monoclinic Zr24Au10C12PS [P21/m, monoclinic] by r2SCAN (remark: the magnetic order is undecided) => maximum local magnetic moment 0.03 Bohr magnetons, magnetisation μ_0M 0.02 T, abs((N_↑ − N_↓)/(N_↑ + N_↓)) at E_F 2 %
ZrMnSi [P4/nmm] by r2SCAN => maximum local magnetic moment 3.12 Bohr magnetons, magnetisation μ_0M 0.00 T, abs((N_↑ − N_↓)/(N_↑ + N_↓)) at E_F 0.00 %, min(E_non-FM) − E_FM -29 meV per magnetic atom
trigonal gallium chromium sulfide (GaCrS3) [P31c, trigonal] by r2SCAN+rVV10 (remark: the magnetic order is undecided) => maximum local magnetic moment 2.77 Bohr magnetons, magnetisation μ_0M 0.35 T, min(E_non-FM) − E_FM 0.0 meV per magnetic atom
L10 manganese aluminum by r2SCAN => maximum local magnetic moment 3.16 Bohr magnetons, magnetisation μ_0M 0.00 T, abs((N_↑ − N_↓)/(N_↑ + N_↓)) at E_F 0.00 %, min(E_non-FM) − E_FM -47 meV per magnetic atom; vs experimental value: MnAl (L1_0, P4/mmm): saturation magnetisation = 0.704 T (298 K); MnAl (τ, P4/mmm): ordered moment = 1.94 μB (for Mn)
Th3PaAl8 [P6/mmm] by r2SCAN (remark: the magnetic order is undecided) => maximum local magnetic moment 0.92 Bohr magnetons, magnetisation μ_0M 0.04 T, abs((N_↑ − N_↓)/(N_↑ + N_↓)) at E_F 16 %, min(E_non-FM) − E_FM 1 meV per magnetic atom
tetragonal barium neodymium copper oxide (BaNd2CuO5) [P4/mbm, tetragonal] by r2SCAN (remark: 4f moments left out; the magnetic order is undecided) => maximum local magnetic moment 0.61 Bohr magnetons, magnetisation μ_0M 0.09 T, min(E_non-FM) − E_FM 0.0 meV per magnetic atom
HfTi2VO6 [R3] by r2SCAN (remark: the magnetic order is undecided) => maximum local magnetic moment 1.96 Bohr magnetons, magnetisation μ_0M 0.11 T, abs((N_↑ − N_↓)/(N_↑ + N_↓)) at E_F 100 %, min(E_non-FM) − E_FM 3 meV per magnetic atom
triclinic Dy5Mo(BO3)6 [P-1, triclinic] by r2SCAN (remark: 4f moments left out; the magnetic order is undecided) => maximum local magnetic moment 1.79 Bohr magnetons, magnetisation μ_0M 0.10 T, min(E_non-FM) − E_FM -0.2 meV per magnetic atom
orthorhombic manganese iron aluminum silicide (MnFeAl3Si) [Amm2, orthorhombic] by r2SCAN (remark: the magnetic order is undecided) => maximum local magnetic moment 0.10 Bohr magnetons, magnetisation μ_0M 0.00 T, min(E_non-FM) − E_FM 0.0 meV per magnetic atom
trigonal calcium manganese zirconium oxide (Ca2MnZr3O9) [P-3, trigonal] by r2SCAN => maximum local magnetic moment 4.18 Bohr magnetons, magnetisation μ_0M 0.00 T, min(E_non-FM) − E_FM -8 meV per magnetic atom
tetragonal cesium vanadium oxide (CsV7O16) [P-4, tetragonal] by r2SCAN (remark: the magnetic order is undecided) => maximum local magnetic moment 0.79 Bohr magnetons, magnetisation μ_0M 0.07 T, abs((N_↑ − N_↓)/(N_↑ + N_↓)) at E_F 19 %
Ti6V8O20(BO4)(PO4) [P1] by r2SCAN+U => maximum local magnetic moment 1.57 Bohr magnetons, magnetisation μ_0M 0.00 T, min(E_non-FM) − E_FM -6 meV per magnetic atom
rhombohedral Sr3La2Co4FeO15 [R3m, rhombohedral] by r2SCAN => maximum local magnetic moment 3.36 Bohr magnetons, magnetisation μ_0M 0.51 T, abs((N_↑ − N_↓)/(N_↑ + N_↓)) at E_F 27 %, min(E_non-FM) − E_FM 30 meV per magnetic atom
monoclinic strontium silver beryllium fluoride (Sr7Ag24BeF48) [Cm, monoclinic] by r2SCAN => maximum local magnetic moment 0.48 Bohr magnetons, magnetisation μ_0M 0.02 T, min(E_non-FM) − E_FM -1 meV per magnetic atom
Co2FeSi [Fm-3m] by r2SCAN => maximum local magnetic moment 3.10 Bohr magnetons, magnetisation μ_0M 1.59 T, abs((N_↑ − N_↓)/(N_↑ + N_↓)) at E_F 70 %, min(E_non-FM) − E_FM 183.7 meV per magnetic atom; vs experimental value: ordered moment = 2.6 μB (L2_1 full Heusler, for Fe, 300 K, XMCD at L2), saturation magnetisation = 1.546 T (bulk)
orthorhombic copper vanadium oxide (CuV2O5) [Pmmn, orthorhombic] by r2SCAN => maximum local magnetic moment 0.38 Bohr magnetons, magnetisation μ_0M 0.00 T, min(E_non-FM) − E_FM -11 meV per magnetic atom
monoclinic VSiO3 [C2/c, monoclinic] by r2SCAN+U => maximum local magnetic moment 2.25 Bohr magnetons, magnetisation μ_0M 0.00 T, min(E_non-FM) − E_FM -146 meV per magnetic atom
Ba15BiCu8W8O48 [P1] by r2SCAN+U (remark: the magnetic order is undecided) => maximum local magnetic moment 0.68 Bohr magnetons
monoclinic Ag8Cd3InCmSn3Te12S4 [Pm, monoclinic] by r2SCAN+rVV10 (remark: the magnetic order is undecided) => maximum local magnetic moment 6.66 Bohr magnetons, magnetisation μ_0M 0.08 T, min(E_non-FM) − E_FM -1 meV per magnetic atom
Pb18Ti5WO36 [Cm] by r2SCAN+rVV10 (remark: the magnetic order is undecided) => maximum local magnetic moment 0.16 Bohr magnetons, magnetisation μ_0M 0.00 T, min(E_non-FM) − E_FM 0.0 meV per magnetic atom
tetragonal cesium protactinium telluride (CsPa6Te2) [I4/mmm, tetragonal] by r2SCAN+rVV10 (remark: the magnetic order is undecided) => maximum local magnetic moment 0.33 Bohr magnetons, magnetisation μ_0M 0.00 T, abs((N_↑ − N_↓)/(N_↑ + N_↓)) at E_F 0.00 %, min(E_non-FM) − E_FM 0.0 meV per magnetic atom
orthorhombic magnesium nickel oxide (MgNi2O3) [Immm, orthorhombic] by r2SCAN+U => maximum local magnetic moment 1.67 Bohr magnetons, magnetisation μ_0M 0.00 T, min(E_non-FM) − E_FM -79 meV per magnetic atom
rhombohedral CmSi62P [R3m, rhombohedral] by r2SCAN (remark: the magnetic order is undecided) => maximum local magnetic moment 6.67 Bohr magnetons, magnetisation μ_0M 0.06 T, min(E_non-FM) − E_FM -1 meV per magnetic atom
monoclinic yttrium nickel gallium germanide (Y6NiGa3Ge2) [P21/m, monoclinic] by r2SCAN (remark: the magnetic order is undecided) => maximum local magnetic moment 0.10 Bohr magnetons, magnetisation μ_0M 0.06 T, abs((N_↑ − N_↓)/(N_↑ + N_↓)) at E_F 27 %
cubic intermetallic V3Mn4Al [Im-3m, cubic] by r2SCAN => maximum local magnetic moment 2.95 Bohr magnetons, magnetisation μ_0M 0.43 T, abs((N_↑ − N_↓)/(N_↑ + N_↓)) at E_F 91 %
monoclinic CuCo11O11F [C2/m, monoclinic] by r2SCAN+U => maximum local magnetic moment 2.59 Bohr magnetons, magnetisation μ_0M 0.00 T, min(E_non-FM) − E_FM -47 meV per magnetic atom
orthorhombic Gd3TiO5N [Cmc21, orthorhombic] by HSE06 (remark: the magnetic order is undecided) => maximum local magnetic moment 6.87 Bohr magnetons, magnetisation μ_0M 0.00 T, min(E_non-FM) − E_FM -2 meV per magnetic atom
NiAs-type manganese arsenide by r2SCAN => maximum local magnetic moment 3.73 Bohr magnetons, magnetisation μ_0M 1.23 T, abs((N_↑ − N_↓)/(N_↑ + N_↓)) at E_F 7 %, min(E_non-FM) − E_FM 74 meV per magnetic atom; vs experimental value: ordered moment = 3.5 μB (NiAs type, powder, for Mn, 130 K, magnetic form factor extrapolated to zero scattering vector, neutron diffraction), saturation magnetisation = 1.09 T (extrapolated to 0 K)
LiFe2Ir4Ga [Pmm2] by r2SCAN => maximum local magnetic moment 3.16 Bohr magnetons, magnetisation μ_0M 0.00 T, abs((N_↑ − N_↓)/(N_↑ + N_↓)) at E_F 0.00 %, min(E_non-FM) − E_FM -71 meV per magnetic atom
Mn4Co5Sb4 [I4/m] by r2SCAN (remark: the magnetic order is undecided) => maximum local magnetic moment 3.79 Bohr magnetons, abs((N_↑ − N_↓)/(N_↑ + N_↓)) at E_F 0.00 %
trigonal ordered Zr0.5Ti1.5C [P-3m1, trigonal] by r2SCAN (remark: the magnetic order is undecided) => maximum local magnetic moment 0.05 Bohr magnetons, magnetisation μ_0M 0.06 T, abs((N_↑ − N_↓)/(N_↑ + N_↓)) at E_F 8 %
orthorhombic tungsten manganese boride (WMnB) [Pnma, orthorhombic] by r2SCAN => maximum local magnetic moment 1.92 Bohr magnetons, magnetisation μ_0M 0.70 T, abs((N_↑ − N_↓)/(N_↑ + N_↓)) at E_F 12 %, min(E_non-FM) − E_FM 64 meV per magnetic atom